[LDA] PbNi₂O₃ (Cmmm), pressure: 4 GPa: average DOS within approximately ±0.2 eV of the Fermi level = 0.673 states/eV per atom, spin polarisation near the Fermi level = -20.89 %, maximum local spin moment = 0.166 Bohr magnetons
[r2SCAN] LiRu₃Si₂ (P6/mmm): net spin moment = 0.40 μB/atom
[LDA] ZnCl₂ (R3̄m): C33 = 37.66 GPa, C44 = 7.55 GPa, ν_VRH = 0.293
[PBEsol] Nb₂O₅ (Cmmm), +1.6% axial strain along [100] at fixed cross-section: mean nearest-neighbour (NN) spacing = 1.942 Å, shortest O–X distance (X in the first shell) = 1.909 Å, distance from oxygen to the furthest atom in its first coordination sphere = 2.212 Å
[MACE-MPA-0+D3(BJ) (machine-learned potential)] double perovskite La₂CrFeO₆ (R3̄): atomic volume = 12.2 Å³/atom
[MACE-MPA-0 (machine-learned potential)] ordered Ta₀.₅Nb₀.₅S₄ (P422): atomic volume = 19.2 Å³/atom
[PBEsol] Al4TeSe2S, sheet: theoretical min. direct gap = 1.414 eV
[WC] Sb₂FeGaO₆ (R3) (remark: doubtful: the k-points may have missed a band edge, or a crossing of bands): hole conductivity effective mass (directional harmonic mean) = 2.057 m0
[PET-OMAD-S (machine-learned potential)] Mo2NbW2C5 (R-3m), at 10 GPa: atomic volume = 10.1 Å³/atom
[GFN1-xTB (tight binding)] SiC4 (R3m): atomic volume = 7.6 Å³/atom
[PET-OMat-S (machine-learned potential)] CrMnO₃ (R3): Voigt–Reuss–Hill shear modulus = 87.62 GPa, VRH Young's modulus = 225.3 GPa, C11 = 295.4 GPa, C12 = 133.0 GPa, C13 = 115.1 GPa, C33 = 266.8 GPa
[r2SCAN] Ag2FeC2O6 (R-3): maximum local spin moment = 3.690 Bohr magnetons
[PBE] FeO (Fm3̄m), +2.25% shear, axes [110] and [001]: average DOS within approximately ±0.2 eV of the Fermi level = 0.662 states/eV per atom, average Fermi velocity = 3.057 10⁵ m/s, spin polarisation near the Fermi level = -99.52 %, maximum local spin moment = 3.462 Bohr magnetons, strain energy = 0.484 meV/atom, shearing stress = 0.724 GPa; vs experiment: FeO (Fm-3m): ordered moment 4.03 μB (for Fe, for the composition Fe₀.₉₉O, at 8 K, by neutron diffraction, on a powder)
[PBEsol] TiNbRu₂ (P4/mmm): lattice parameter a = 3.056 Å, cell length c = 6.310 Å, crystallographic density Dx = 9.661 g/cc, mean nearest-neighbour (NN) spacing = 2.651 Å, shortest Nb–X distance (X in the first shell) = 2.728 Å, distance from niobium to the furthest atom in its first coordination sphere = 3.155 Å
[PBEsol0] BaTiO₃ (C222₁), ε_[001] = +0.5%, uniaxial: theoretical energy band gap = 4.37 eV; vs experiment: unstrained BaTiO3 (tetragonal, P4mm): band gap 3.3 eV
[HSE06] In₂Ga₂SeTe₃ (Fmm2), -1.5% biaxial strain parallel to (100): theoretical energy band gap = 0.53 eV
[PBE] L10 TiGa (P4/mmm), +2.4% uniaxial strain along [001] (remark: without LO-TO splitting): top zone-centre optical mode = 247 cm^-1
[CHGNet 0.3.0 (machine-learned potential)] ordered Ge₀.₅Si₂.₅N₄ (Pm), ε_[100] = -0.8%, uniaxial: atomic volume = 11.0 Å³/atom
[PBE] BaIn₂HfO₆ (P4/mmm) (remark: doubtful: it includes the strain energy of another functional's geometry): E_form = -1.70 eV per atom
[GLLB-SC] ZrSi₅N₈ (F4̄3m): theoretical energy band gap = 5.62 eV
[PBE] CaCdSn (P-62m): average DOS within approximately ±0.2 eV of the Fermi level = 0.142 states/eV per atom
[r2SCAN+rVV10] CdTeMoO₆ (P4̄2₁m), +2% biaxial strain parallel to (001): theoretical min. direct gap = 3.593 eV; vs experiment: unstrained CdTeMoO6 (tetragonal, P-421m): band gap 3.59 eV
[PET-OMat-S (machine-learned potential)] MgSc4CdAl2 (R-3m), -1% biaxial strain in the (10-10) plane: atomic volume = 20.6 Å³/atom
[vdW-DF-C09] zinc-blende Sn₀.₅Ge₀.₅, pressure: 4 GPa: Voigt–Reuss–Hill shear modulus = 32.17 GPa, VRH Young's modulus = 83.60 GPa, C11 = 98.49 GPa, C12 = 54.98 GPa, C44 = 41.82 GPa